Computed values

| Compound | Symmetry | System | Theory | Remark | Result | measured |
|---|---|---|---|---|---|---|
| PmS2 | P2_1/c, monoclinic | start: r²SCAN | G0W0 from r2SCAN | 4f levels left out | least direct gap by G0W0 from r2SCAN 2.15 eV; excess of the least direct gap over the band gap by G0W0 from r2SCAN 0.74 eV | - |
| disilicon dinitride oxide | Cmc2_1, orthorhombic | - | derived from r2SCAN, and from the RPA on the lowest face (on RPBE's orbitals, with r2SCAN's relaxation) | - | Griffith toughness by the RPA 1.01 MPa √m | - |
| hexagonal Gd2O2S | P-3m1 | - | r2SCAN+rVV10 | - | energy of formation -3.48 eV per atom | formation enthalpy = -1744 kJ/mol (powder, average of compiled experimental values) |
| Fe3Ir4 | I4/mmm, tetragonal | calcium dissolved at low concentration | DFT (r2SCAN) | - | heat of solution of Ca 0.44 eV; heat of solution of Ca at saturation 2.02 eV; change of volume by one atom of Ca 8.7 Å³ | - |